DFT results

formula & space group & expt. & theory & result \\
\hline
tetragonal Pd$_3$La$_2$Ca & P4/mmm & - & r2SCAN & calcium 3d density of states at the Fermi energy per eV per calcium atom 0.35; lanthanum 5d density of states at the Fermi energy per eV per lanthanum atom 0.75; lanthanum 4f density of states at the Fermi energy per eV per lanthanum atom 0.089; palladium 4d density of states at the Fermi energy per eV per palladium atom 0.13 \\
orthorhombic MnSrBaTe$_3$ & Cmcm & - & r2SCAN & T$_{MFA}$ 127 K; Curie-Weiss temperature θ$_{CW}$ -156 K; magnon band width 15 meV; fastest spin-wave speed 10 km s⁻¹ \\
Tl2Ba2O5 & Pnma & - & r2SCAN & average Tl Bader charge 1.45 e; average Ba Bader charge 1.59 e; average O Bader charge -1.22 e \\
monoclinic MnPb$_2$SrBr$_8$ & P2/m & - & r2SCAN+U+rVV10 & hull distance 59 meV/atom; calculated density 4.92 g cm⁻³; ΔH$_f$ (incl. SOC) -1.340 eV/atom \\
tetragonal Ga$_6$PtY & P4/mmm & - & r2SCAN & unscreened free-carrier plasma energy ħω_p 5.12 eV; minimum unscreened plasma energy over polarizations 4.18 eV; ħω of the lowest plasmon 14.49 eV; plasmonic FOM (−Re ε/Im ε) at 633 nm 0.12; α$_s$ (opaque sample) 35 %; daylight transmittance of a 10 nm film 17 % \\
monoclinic C$_{12}$H$_{14}$Cl$_2$N$_4$Pd$_2$ & P2$_1$/c & - & r2SCAN+rVV10 & average Pd Bader charge 0.63 e; average C Bader charge 0.02 e; average N Bader charge -0.85 e; average H Bader charge 0.23 e; average Cl Bader charge -0.68 e \\
tetragonal NaFrBr$_2$ & P4/nmm & - & r2SCAN+rVV10 & conduction-band density-of-states effective mass 0.33 m0; conduction-band effective DOS at room temperature 4.8e+18 cm^-3; energy separation between the two lowest conduction bands 1.14 eV; effective hole mass 1.7 m0; density of states effective mass of holes 10 m0; valence-band effective DOS at room temperature 8e+20 cm^-3 \\
CsTlTeSe3 & Cmcm & - & r2SCAN+rVV10 & computed E$_{gap}$ 0.18 eV \\
ZrTiFe2Ir2Al2 & P-4m2 & - & r2SCAN & computed smallest same-k valence-to-conduction gap with SOC 0.55 eV \\
FeAlO3 & Pna21 & - & r2SCAN+U shifted to the HSE06 gap & static index of refraction (electronic only) 2.00; electronic dielectric constant 4.00; 589 nm refractive index 2.07; static electronic birefringence 0.038; Δn(589 nm) 0.043; ν$_d$ 19 \\
triclinic C$_{15}$H$_{14}$N$_2$OS$_2$ & P-1 & - & r2SCAN+rVV10 & electron effective mass 9.10 m0 \\
PbHgCl4 & C2/c & - & r2SCAN with spin–orbit coupling & valence-band spin splitting Δ$_v$ 0.00 meV; linear-in-k valence-band spin-splitting parameter 0.00 eV Å; conduction-band spin splitting 0.00 meV; conduction-band spin-splitting constant α 0.00 eV Å \\
CsLiCdO2 & C2/m & - & r2SCAN & hull distance 1 meV/atom; cohesive energy E$_c$ 3.27 eV/atom; calculated density 5.41 g cm⁻³ \\
tetragonal Zn$_2$TlLiO$_4$ & I-42m & - & r2SCAN & energy separation between the two highest valence bands 0.00 eV \\
tetragonal AgRh$_2$Ca$_4$ & I4/mmm & - & r2SCAN & colour parameter L* 79; CIELAB a* 0.00; CIELAB b* (+ yellow, − blue) 8; chroma (C*$_{ab}$) 8 \\
BaPtO3 & P63cm & - & r2SCAN & ΔE$_f$ -1.74 eV/atom \\
monoclinic Rb$_2$CsBAs$_2$ & C2/c & - & r2SCAN+rVV10 & electric field gradient (EFG) V$_{zz}$ at arsenic nuclei -2.62 ×10²¹ V/m²; EFG asymmetry (As) 0.17; magnitude of the As quadrupole coupling constant 19.7 MHz; highest nuclear quadrupole resonance frequency of arsenic 9.91 MHz \\
monoclinic Y$_6$Sb$_2$AsTe$_3$ & C2/m & - & r2SCAN+rVV10 & volume-normalized absorption cross section of a small nanosphere in water (400–700 nm) 11 μm²/μm³; volume-normalized absorption cross section of a small nanosphere in water (700–1350 nm) 16 μm²/μm³ \\
hexagonal Al$_2$La & P6$_3$/mmc & - & r2SCAN & volume-normalized absorption cross section of a small nanosphere in water (400–700 nm) 12 μm²/μm³; volume-normalized absorption cross section of a small nanosphere in water (700–1350 nm) 4.0 μm²/μm³ \\
orthorhombic CrVB$_3$ & Cmcm & - & r2SCAN & V 3d orbital occupancy per atom 3.9; mean energy of the filled vanadium 3d states measured from the Fermi level -3.34 eV; Cr 3d orbital occupancy per atom 5.1; mean energy of the filled chromium 3d states measured from the Fermi level -2.70 eV; B 2p orbital occupancy per atom 2.6; mean energy of the filled boron 2p states measured from the Fermi level -5.80 eV \\
Pd7InBi2Te2 & I4/mmm & - & r2SCAN & electric field gradient (EFG) V$_{zz}$ at indium nuclei -0.31 ×10²¹ V/m²; EFG asymmetry (In) 0.00; magnitude of the In quadrupole coupling constant 5.76 MHz; highest nuclear quadrupole resonance frequency of indium 0.960 MHz; electric field gradient (EFG) V$_{zz}$ at bismuth nuclei -47.9 ×10²¹ V/m²; EFG asymmetry (Bi) 0.00 \\
cubic SrN$_2$O$_6$ & Pa-3 & - & r2SCAN & mean atoms-in-molecules (AIM) basin volume for Sr 16.7 Å3; mean atoms-in-molecules (AIM) basin volume for N 5.7 Å3; mean atoms-in-molecules (AIM) basin volume for O 14.3 Å3 \\
trigonal In$_3$OCl$_7$ & P3m1 & - & HSE06 & computed minimum direct band gap 4.21 eV; computed SOC-corrected band gap 4.20 eV \\
triclinic C$_{15}$H$_{14}$BrNO$_2$ & P-1 & - & r2SCAN+rVV10 & magnitude of the Br quadrupole coupling constant 545 MHz; highest nuclear quadrupole resonance frequency of bromine 273 MHz \\
triclinic Ta$_4$Mn$_2$Zn$_3$O$_{16}$ & P1 & - & r2SCAN+U & hull distance 53 meV/atom; calculated density 7.41 g cm⁻³; ΔH$_f$ (incl. SOC) -2.579 eV/atom \\
Ag3BeF5 & I4/mcm & - & r2SCAN & rigidity modulus 14.3 GPa; E-modulus 40.1 GPa; Poisson's ratio σ 0.41; calculated density 6.32 g cm⁻³; bulk modulus of elasticity 71.8 GPa; universal elastic anisotropy index 0.09 \\
tetragonal Cu$_4$PdCa$_2$Ge$_3$ & P-4m2 & - & r2SCAN & worst-axis resistivity scaling figure of merit ρ$_0$ × λ 43.9 ×10⁻¹⁶ Ω m² \\
triclinic RhCoSrO$_6$ & P1 & - & r2SCAN+U shifted to the HSE06 gap & computed absorption threshold measured from the band-gap energy 0.07 eV; threshold energy for direct absorption of 10 per micrometer 1.68 eV; coefficient of direct absorption for 589 nm light 33 per μm; photovoltaic efficiency limit of a 0.5 μm film from direct optical transitions 29.3 % \\
tetragonal AuRu$_4$Zr$_5$ & P4/mmm & - & r2SCAN & mean atoms-in-molecules (AIM) basin volume for Zr 13.4 Å3; mean atoms-in-molecules (AIM) basin volume for Ru 21.8 Å3; mean atoms-in-molecules (AIM) basin volume for Au 24.6 Å3 \\
orthorhombic BiCdCa$_2$P & Cmc2$_1$ & - & HSE06 & computed minimum direct band gap 0.95 eV; computed SOC-corrected band gap 0.67 eV; computed smallest same-k valence-to-conduction gap with SOC 0.71 eV \\
SrTiN2 & P4/nmm & band gap 1.63 eV (polycrystal, optical absorption edge) & HSE06 & computed minimum direct band gap 1.96 eV; computed SOC-corrected band gap 1.94 eV \\
trigonal Ti$_3$HfAs$_2$P$_2$ & P3m1 & - & r2SCAN & volume-normalized absorption cross section of a small nanosphere in water (400–700 nm) 13 μm²/μm³; volume-normalized absorption cross section of a small nanosphere in water (700–1350 nm) 5.4 μm²/μm³ \\